PBE run on alpha-trisilicon tetranitride, +1.2% strain applied along the [0001] axis finished: volume = 10.7 Å³/atom; vs observed: unstrained Si3N4 (P31c): volume = 10.49 Å³/atom (diffraction)